{"compound": "InGaAl₂P₄", "space_group": "Amm2, No. 38", "method": "TPSS", "calculated bandgap [eV]": 1.45}
{"compound": "Sn6SiO8", "space_group": "P63mc", "system": "+0.5% uniaxial strain along [0001]", "method": "HSE06@PBE", "calculated bandgap [eV]": 2.59}
{"compound": "Ge₂Ga₂S₅", "space_group": "P3̄m1, No. 164", "method": "rev-vdW-DF2", "calculated bandgap [eV]": 0.00}
{"compound": "ordered In₀.₅Al₀.₅N", "space_group": "Pmn2₁, No. 31", "method": "HSE06@PBE", "calculated bandgap [eV]": 2.18, "experiment": "In0.5Al0.5N (alloy, wurtzite, P63mc): optical gap = 2.56 eV (film, sputtered on sapphire, degenerate n-type 10^20-10^21 cm-3, Burstein-Moss shifted)"}
{"compound": "NaAgCl₂", "space_group": "P3m1, No. 156", "method": "PBE0", "calculated bandgap [eV]": 4.26}
{"compound": "2H delafossite cuprous aluminate", "method": "HSE", "calculated bandgap [eV]": 3.55}
{"compound": "ordered Sc₀.₅In₀.₅N", "space_group": "P3m1, No. 156", "system": "+3.6% equibiaxial strain in (0001), other strain components zero", "method": "DFT-LDA", "calculated bandgap [eV]": 1.17}
{"compound": "ordered Mg₀.₂₅Zn₀.₇₅O", "space_group": "I4̄2m, No. 121", "system": "under biaxial strain of +2.4% in the (001) plane", "method": "PBE0@PBE", "calculated bandgap [eV]": 3.72, "experiment": "Mg0.25Zn0.75O (alloy, P63mc): band gap = 3.83 eV (film, optical absorption)"}
{"compound": "Sr2ZrTiO6", "space_group": "Pmm2", "method": "HSE", "calculated bandgap [eV]": 3.90}
{"compound": "ordered GaSe₀.₅S₀.₅", "space_group": "P6̄m2, No. 187", "method": "GW (G0W0@PBEsol)", "calculated bandgap [eV]": 1.91}
{"compound": "MgZnO2", "space_group": "P3m1", "system": "+1% biaxial strain in the (0001) plane", "method": "GW (G0W0@PBE)", "calculated bandgap [eV]": 3.38, "experiment": "MgZnO2 (alloy, P63mc): band gap = 4.5 eV (film)"}
{"compound": "YInP₂", "space_group": "P4/mmm, No. 123", "method": "r²SCAN", "calculated bandgap [eV]": 0.00}
{"compound": "LiZnF₃", "space_group": "Pm3̄m, No. 221", "method": "HSE06@PBE", "calculated bandgap [eV]": 2.90}
{"compound": "CdSnO2", "space_group": "P4/nmm", "method": "HSE06@PBE", "calculated bandgap [eV]": 1.35}
{"compound": "ZrSSe", "space_group": "P3m1, No. 156", "method": "optB88-vdW", "calculated bandgap [eV]": 0.57, "experiment": "ZrSSe (P-3m1): band gap = 1.46 eV (single crystal, n-type, approximate)"}
{"compound": "Li₈HfO₆", "space_group": "R3̄, No. 148", "method": "HSEsol", "calculated bandgap [eV]": 7.11}
{"compound": "rock-salt rubidium chloride", "space_group": "Fm3̄m, No. 225", "system": "external pressure of 1.5 GPa", "method": "GW (G0W0@LDA)", "calculated bandgap [eV]": 7.94, "experiment": "RbCl (Fm-3m) at ambient pressure: band gap = 8.3 eV"}
{"compound": "Mg8S4Se3Te", "space_group": "P3m1", "system": "+2.25% biaxial strain in the (0001) plane", "method": "r²SCAN", "calculated bandgap [eV]": 2.03}
{"compound": "zinc-blende GaP", "space_group": "F-43m", "method": "GW (G0W0@PBE)", "calculated bandgap [eV]": 2.09, "experiment": "band gap = 2.24 eV (300 K)"}
{"compound": "yttrium tantalate", "space_group": "Pmma, No. 51", "method": "GGA-PBE", "calculated bandgap [eV]": 1.03, "experiment": "YTaO4 (phase not stated): optical gap = 5.1 eV (undoped, absorption and luminescence spectra)"}
{"compound": "Ge₄ScBi₃Te₁₀", "space_group": "Pm, No. 6", "system": "under biaxial strain of +1.5% in the (001) plane", "method": "r2SCANh", "remark": "doubtful: the step to a band edge, which was taken from another method's bands, may not hold here", "calculated bandgap [eV]": 1.07}
{"compound": "ordered Ge₀.₂₅Si₀.₇₅", "space_group": "P3m1, No. 156", "system": "under biaxial strain of -3% in the (0001) plane", "method": "GW (G0W0@PBE)", "calculated bandgap [eV]": 0.74}
{"compound": "Mg4SSeTe2", "space_group": "P-42m", "system": "+1% biaxial strain in the (001) plane", "method": "GGA-PBEsol", "calculated bandgap [eV]": 1.75}
{"compound": "magnesium germanium nitride", "space_group": "P3m1, No. 156", "system": "keeping the MgSiN₂ lattice", "method": "HSE", "calculated bandgap [eV]": 1.95, "experiment": "MgGeN2 (Pna21): band gap = 4.28 eV (film, optical transmittance)"}
{"compound": "InGaAlN₃", "space_group": "P3m1, No. 156", "system": "under biaxial strain of +0.75% in the (0001) plane", "method": "HSE06@PBE", "calculated bandgap [eV]": 1.88}
{"compound": "33R-silicon carbide", "method": "AM05", "calculated bandgap [eV]": 1.88, "experiment": "band gap = 3.0 eV (33R, 4.2 K)"}
{"compound": "titanium orthosilicate", "space_group": "Cmmm, No. 65", "system": "+1.5% uniaxial strain parallel to [001]", "method": "r²SCAN", "calculated bandgap [eV]": 1.60}
{"compound": "stannous sulfate", "space_group": "Pnma, No. 62", "method": "HSE06@PBE", "calculated bandgap [eV]": 5.15}
{"compound": "W₂Ru₃", "space_group": "R3̄m, No. 166", "method": "revTPSS", "calculated bandgap [eV]": 0.00}
{"compound": "cubic LAO", "space_group": "Pm3̄m, No. 221", "system": "+3% uniaxial strain parallel to [111]", "method": "GGA-PBEsol", "calculated bandgap [eV]": 3.32, "experiment": "unstrained LaAlO3 (perovskite): band gap = 5.6 eV (d-state bandgap)"}
{"compound": "La₂TiO₅", "space_group": "Pnma, No. 62", "method": "GGA-PBE", "calculated bandgap [eV]": 3.43}
{"compound": "FeMo₇", "space_group": "Im3̄m, No. 229", "method": "GGA-PBEsol", "calculated bandgap [eV]": 0.00}